Calculated properties

wurtzite cadmium selenide, -1.5% axial strain in the [11-20] direction by DFT (LDA) → strain energy 0.899 meV per atom, uniaxial stress σ (positive in tension) -0.696 GPa
tetragonal AlTlBeSe4 (I-4, #82) by mBJ → calculated min. direct gap 1.486 eV
cubic MoMgSrCaO6 (F-43m, #216) by r2SCANh → V/N 11.9 Å^3/atom
orthorhombic Ni3BaO4 (Cmmm, #65), at the lattice parameters of BaCu3O4 by MACE-MPA-0 (machine-learned potential) (remark: without LO-TO splitting) → highest-frequency Γ mode without LO–TO splitting 372 1/cm
SnPb2CGe2 (I-4m2) by SevenNet-0 (machine-learned potential) (remark: doubtful: it relaxed to a cell whose proportions differ from the given one's by over 8%) → lowest zone-center optical phonon frequency (negative if imaginary) 38.53 1/cm
LN-type zinc metastannate by hybrid DFT (HSE06) → E_f -1.59 eV atom⁻¹
tetragonal ordered HgSe0.4Te0.6 (I-4m2, #119) by Stillinger-Weber (force field) → elastic stiffness constant C44 19.25 GPa, Poisson's ratio (Voigt–Reuss–Hill average) 0.345, longitudinal wave velocity of the polycrystalline aggregate 2.857 km/s, transverse wave speed c_T in a polycrystalline solid 1.389 km/s, Debye temperature from elastic constants 147.3 K
tetragonal Al2Ni3CuTi2 (P-4m2, #115) by DFT (r2SCAN) → ρ(300 K) 42.7 uOhm cm
tetragonal SnHgK2Se4 (I-42m, #121), -1.5% (001) biaxial strain by SG4 → strain energy 2.016 meV per atom, average in-plane stress (σ_xx + σ_yy)/2 (tensile > 0) -0.756 GPa
tetragonal Al2RhRu (P4/mmm, #123) by BEEF-vdW → V/N 13.6 Å^3/atom
B3AlP3As (Amm2) by MACE-MPA-0 (machine-learned potential) → lowest zone-center optical phonon frequency (negative if imaginary) 103.5 1/cm
ZnPbSn2S2Se2 (P2/m) by DFT (r2SCAN) (remark: doubtful: the cell and its end members may not have kept one structure) → formation energy referenced to the P2/m phases of PbSnSSe and ZnSnSSe 52.75 meV per atom
orthorhombic TiZr2HfN4 (Pmm2, #25) by DFT-PBEsol → ρ(300 K) 17.5 uOhm cm
Ta2Ni3Ir (R-3m) by DFT-PBEsol → E_f -0.36 eV atom⁻¹
monoclinic Sr4SbAs3H4 (Cm, #8) by SevenNet-0+D3(BJ) (machine-learned potential) (remark: doubtful: it relaxed to a cell whose proportions differ from the given one's by over 8%) → K_0 31 GPa
rhombohedral TiBi2PbO6 (R3, #146) by hybrid DFT (HSE06) → lowest zone-center optical phonon frequency (negative if imaginary) 71.11 1/cm
rhombohedral AlIn4N4Sb (R3m, #160) by DFT-PBEsol (remark: doubtful) → electronic DOS in a window of about ±0.2 eV centered on the Fermi energy 0.165 states/eV per atom
β-yttrium trialuminide (R-3m, #166) by HISS+SOC → calculated E_g 0.00 eV
HfCu3Se3S (R3m) by hybrid DFT (HSE06) (remark: doubtful: the cells may differ in a second way, such as a distortion that only some of them made, so their differences needn't come from the stated change) → electronic DOS in a window of about ±0.4 eV centered on the Fermi energy 0.509 states/eV per atom, formation energy referenced to the P-43m phases of HfCu3S4 and HfCu3Se4 -8.960 meV per atom
orthorhombic nickel trialuminide (NiAl3) (Cmcm, #63) by DFT (r2SCAN) → λ 0.320, 300 K electron mean free path 13.79 nm
2H-CuYO2, -0.8% (10-10) biaxial strain by PET-OMat-S (machine-learned potential) → V/N 15.4 Å^3/atom
LuFeO3 (R-3c) by LAK → maximum site-projected spin moment 4.199 μ_B [experimental value: LuFeO3 (P63cm): ordered moment = 2.84 μB (for Fe, at 6 K, by neutron diffraction, on a bulk sol-gel sample)]
orthorhombic AlMgSc (Imma, #74) by MS2 → electronic DOS in a window of about ±0.2 eV centered on the Fermi energy 0.869 states/eV per atom
monoclinic SnHf2SSe5 (Cm, #8), +3% strain along the [010] axis, no transverse cell relaxation by r2SCANh → calculated E_g 0.71 eV